Simulation summary

La3 Li4 O18 Sr1 V6 (P4/mmm), double counting: fixed, bands: pbesol, kelvin: 600
functional: PBEsol+DMFT at 600 K with a fixed double counting
smaller of the magnetic-ion shares of the valence and conduction band edge states in DMFT, taken as 0 when no gap exists or a wide band sets it: 0.00 %

Hf2PNSe (R3m)
functional: r²SCAN+rVV10
computed bandgap energy: 0.00 eV

As2 Ba1 Ge6 In2 (R-3m)
functional: r2SCAN meta-GGA
ρ: 5.50 g/cm^3
energy relative to competing phases: 36 meV/atom
cohesive energy E<sub>c</sub>: 3.59 eV atom⁻¹
total density of states (TDOS) at E<sub>F</sub>: 0.01 per eV per atom

Ni3HfO5 (Pc)
functional: r²SCAN+U
ρ: 7.79 g/cm^3
energy relative to competing phases: 35 meV/atom

Rb-Pb-Sn compound Rb<sub>4</sub>Pb<sub>3</sub>Sn (I-4)
functional: r²SCAN+rVV10
ρ: 5.34 g/cm^3
cohesive energy E<sub>c</sub>: 2.37 eV atom⁻¹

SrYO<sub>2</sub> (strontium yttrium oxide) (P2<sub>1</sub>/m)
functional: r2SCAN meta-GGA
net spin moment: 0.00 μB per atom

Mg-Os-Zn compound MgOs<sub>2</sub>Zn<sub>5</sub> (Amm2)
functional: HSE06 hybrid DFT
computed bandgap energy: 0.00 eV

triclinic bismuth nickel oxide
functional: r²SCAN+U
maximum atomic magnetic moment μ<sub>max</sub>: 1.66 Bohr magnetons
magnetization: 0.00 T
FM stabilisation energy against the most favourable competing order: -57 meV per magnetic atom
expt.: ordered moment = 1.76 μB (for Ni, 5 K, neutron powder diffraction)

BaIrTe<sub>3</sub> (barium iridium telluride) (P2<sub>1</sub>)
functional: the learned potential PET-MAD, at its own relaxed structure and not DFT's
MLIP-relaxed volume: 34.01 Å3/atom
formation energy ΔE<sub>f</sub> with structures relaxed and evaluated by a machine-learned interatomic potential: -0.844 eV atom⁻¹
MLIP energy above competing phases (MLIP-relaxed structures): 234 meV/atom

GeRuO4 (P-421m)
functional: r2SCAN meta-GGA
ρ: 6.61 g/cm^3
energy relative to competing phases: 4 meV/atom
cohesive energy E<sub>c</sub>: 5.09 eV atom⁻¹

Sc-Ta-Mn compound ScTaMn<sub>4</sub> (F-43m)
functional: DFT-LDA
K<sub>0</sub>: 240 GPa

CuZn<sub>2</sub>FeO<sub>4</sub> (copper zinc iron oxide) (P-3m1)
functional: HSE06 hybrid DFT
volume: 11.8 Å3/atom

Ga2ZrO5 (Pbam)
functional: r2SCAN meta-GGA
computed bandgap energy: 3.78 eV

F6 Pt1 S1 Ti1 (C222<sub>1</sub>)
functional: r²SCAN+U+rVV10
formation energy from the elements: -2.49 eV atom⁻¹

Al1 C3 N1 Si3 (R3m), (10-11) surface
functional: r2SCAN meta-GGA
remark: may be polar
surface energy: 3.21 J m-2

AlGe<sub>5</sub> (aluminum germanide) (Pmm2)
functional: r2SCAN meta-GGA
volume: 21.9 Å3/atom